First-principles data

crystal & space group & case & functional & remark & top optical phonon [cm⁻¹] & measured \\
\hline
trigonal LaAgZnSb$_2$ & P3m1 & - & GGA-PBEsol & without LO-TO splitting & 170 & - \\
orthorhombic Rb$_2$Li$_4$PSb & Pmm2 & - & PET-MAD-S 1.6 (machine-learned potential) & without LO-TO splitting & 453 & - \\
solid hydrogen peroxide (HO) & - & +0.8% biaxial strain in the (110) plane & rVV10 & without LO-TO splitting & 3196 & - \\
trigonal Tl$_2$AgRhH$_6$ & P-3m1 & - & r²SCAN & without LO-TO splitting & 1844 & - \\
monoclinic Au$_3$CuAg$_2$ & C2/m & - & r²SCAN & without LO-TO splitting & 168 & - \\
rhombohedral NaScTe$_2$ & R-3m & - & PET-OMat-S (machine-learned potential) & without LO-TO splitting & 235 & - \\
AlB2-type hafnium diboride & P6/mmm & - & SOGGA & without LO-TO splitting & 838 & - \\
AgTlSe2O8 & C2/m & - & PET-MAD-S 1.6 (machine-learned potential) & without LO-TO splitting & 925 & - \\
rhombohedral Rb$_4$CdP$_2$ & R-3m & - & GGA-PBEsol & without LO-TO splitting & 342 & - \\
orthorhombic Pt$_5$Cu & Cmmm & - & HSE & without LO-TO splitting & 201 & - \\
tetragonal RuAl$_2$ & I4/mmm & -2.25% uniaxial strain along [110] & DFT-LDA & without LO-TO splitting & 454 & - \\
tetragonal LaScS$_2$ & P4/mmm & - & MACE-MPA-0 (machine-learned potential) & without LO-TO splitting & 296 & - \\
orthorhombic platinum diantimonide & Pnnm & - & r²SCAN & without LO-TO splitting & 204 & PtSb2 (Pa-3): highest zone-centre phonon 202 cm⁻¹ (single crystal, 295 K, far-infrared reflectivity) \\
CrB-type ZrAl & Cmcm & - & GGA-PBEsol & without LO-TO splitting & 391 & - \\
Ag2SeI4 & I4/m & - & r²SCAN & without LO-TO splitting & 137 & - \\
trigonal Ti$_2$SSe$_2$Te & P3m1 & on the lattice of Hf2SSe2Te & r²SCAN+D3(BJ) & without LO-TO splitting & 293 & - \\
antiperovskite Ca$_3$NSb & - & - & GGA-PBEsol & without LO-TO splitting & 317 & - \\
tetragonal Cd$_4$S$_3$Se & I4/mmm & - & optB88-vdW & without LO-TO splitting & 234 & - \\
rhombohedral In$_2$Al$_3$As$_4$Sb & R3m & on the lattice of In2Al3P4Sb & SevenNet-l3i5 (machine-learned potential) & without LO-TO splitting & 389 & - \\
rhombohedral Ba$_3$La$_4$O$_9$ & R32 & - & GGA-PBEsol & without LO-TO splitting & 588 & - \\
cubic ZnCuSi & F-43m & - & SevenNet-l3i5 (machine-learned potential) & without LO-TO splitting & 282 & - \\
HfTiHg & P4/nmm & on the lattice of HfTiAg & r²SCAN & without LO-TO splitting & 262 & - \\
Na2In2OSe3 & C2 & on the lattice of Na2Ga2OSe3 & MACE-MPA-0+D3(BJ) (machine-learned potential) & without LO-TO splitting & 566 & - \\
tetragonal La$_4$Pd$_2$Zn$_2$BC & I4/mmm & +1.2% uniaxial strain along [100] & PET-MAD-S 1.6 (machine-learned potential) & without LO-TO splitting & 759 & - \\